Calculated properties

Q: What does DFT (PBEsol) give for LiFe6Ge4 [R-3m] (+0.75% biaxial strain in the (0001) plane)?
A: The average volume per atom is 12.5 Å^3/atom.
In experiments on unstrained LiFe6Ge4 (R-3m), the volume is 13.13 Å³/atom (diffraction).

Task: estimate the DFT (PBE) result for Zr4CN3 [Cmmm] (+2% uniaxial strain along [001]).
Answer: average volume per atom 12.5 Å^3/atom

Task: estimate the r2SCAN+D3(BJ) result for CdSe [P-6m2].
Answer: average volume per atom 23.2 Å^3/atom
Experiment gives CdSe (P63mc) a volume of 28.05 Å³/atom (diffraction).

Q: What does DFT (PBE) give for Ni6InBi [Pmm2]?
A: The average volume per atom is 13.6 Å^3/atom.